Crystal; Symmetry; System; Functional; Remark; Result; experiment
CdSnF6; R-3; -; PET-OMAD-S (machine-learned potential); without LO-TO splitting; ω_max(Γ) 585 cm^-1; -
CsCl-type HgCa; #221; -; PBEsol; without LO-TO splitting; ω_max(Γ) 133 cm^-1; -
α-CsHF2; I4/mcm; -; LDA; -; average volume per atom 16.7 Å^3/atom; -
K2PdBr4; P4/mmm; -; PET-OMAD-S (machine-learned potential); -; incompressibility 12 GPa; -
CuTi; #156; -; PET-OMAD-S (machine-learned potential); -; E_form 0.06 eV per atom; CuTi (P4/nmm): formation enthalpy = -22.2 kJ/mol (powder, calorimetry)
WNbSi4; P4/mmm; -; PBEsol; -; average volume per atom 13.9 Å^3/atom; -
zinc-blende ZnSe; -; -; PBEsol; -; incompressibility 66 GPa; bulk modulus = 59.5 GPa
strontium monosilicide; #63; on the lattice of BaSi; PBE; -; electronic DOS in a window of about ±0.2 eV centered on the Fermi energy 0.401 states/eV per atom; -